DFT results

Formula, Space group, System, Method, Result, measured
NiAs-type NiS(10-10) surface, -, 14.9 Å film, DFT-r2SCAN, work function 5.51 eV, -
NaFeO2(11-20) surface, R-3m, 4.3 Å film, RPBE, net magnetic moment 0.75 μB per atom, -
Mg3Cd, P63/mmc, -, WC, density of states within about 0.2 eV of the Fermi level 0.313 states/eV per atom, -
Rb2HfI2Cl4, I4/mmm, -, DFT-PBE, volume 37.1 Å³ per atom, -
InSe(010) surface, Pnnm, 22.1 Å film, DFT-PBEsol, computed band gap 0.00 eV, "bulk InSe (γ): band gap = 1.25 eV (direct, bulk)"
rock-salt SrS, Fm-3m, "(001) surface, 12.0 Å film", HSE06@PBE, computed band gap 3.54 eV, bulk SrS (Fm-3m): band gap = 4.1 eV
wurtzite MgTe, -, -, DFT (LDA), computed widest gap near the Fermi level 2.149 eV; computed gap between filled and empty levels 2.149 eV, "band gap = 3.49 eV (β, wurtzite, direct)"
Al3As2P, Imm2, -, DFT-PBE, highest zone-centre vibration of the computed cell 408.0 cm⁻¹, -